Computed values

## HgIn4As4O [R3m, rhombohedral]
AM05 results
theoretical energy band gap: 0.00 eV

## ScCd3AlO6 [R3m, rhombohedral]
GW (G₀W₀@PBEsol) results
theoretical energy band gap: 1.80 eV

## InB3N2As2 [Amm2]
DFT (PBEsol) results
theoretical energy band gap: 0.00 eV

## YHfNi [P4/nmm]
r2SCAN-L results
theoretical energy band gap: 0.00 eV

## Ca2STe [R3m, rhombohedral]
r2SCAN+D3(BJ) results
theoretical energy band gap: 1.71 eV

## Cd3Hg2Zn3S8 [P3m1, trigonal], -2% biaxial strain in the (0001) plane
r2SCAN0 results
theoretical energy band gap: 2.47 eV

## LuPdCuSn [F-43m, cubic], on the lattice of ScPdCuSn
TM results
theoretical energy band gap: 0.00 eV

## Sc2MoAl3 [R-3m]
HSEsol+SOC results
theoretical energy band gap: 0.00 eV

## Li2Cd2PAs [R3m, rhombohedral], on the lattice of Li2Cd2PSb
TPSS results
theoretical energy band gap: 0.00 eV

## niobium disulfide [R-3m, rhombohedral], at 0.5 GPa
HSE06+D3(BJ) results
theoretical energy band gap: 0.00 eV
experiment: NbS2 (P63/mmc) at ambient pressure: band gap = 0 eV (a metal, no gap)

## WMoRhPt [Pmmm, orthorhombic]
DFT (PBEsol) results
theoretical energy band gap: 0.00 eV

## Hg4MgSeTe4 [R3m]
r2SCAN+D3(BJ)-ATM results
theoretical energy band gap: 0.00 eV

## VRuAgZn [F-43m, cubic], on the lattice of VRuRhZn
DFT (PBEsol) results
theoretical energy band gap: 0.00 eV

## CaMgS2 [R-3m, rhombohedral]
r2SCAN meta-GGA results
theoretical energy band gap: 3.19 eV

## MnGaO3 [P63/mmc]
r2SCAN meta-GGA results
theoretical energy band gap: 0.00 eV

## Ga5AlP4Sb2 [Pmm2], +0.75% biaxial strain in the (001) plane
B1WC results
theoretical energy band gap: 1.08 eV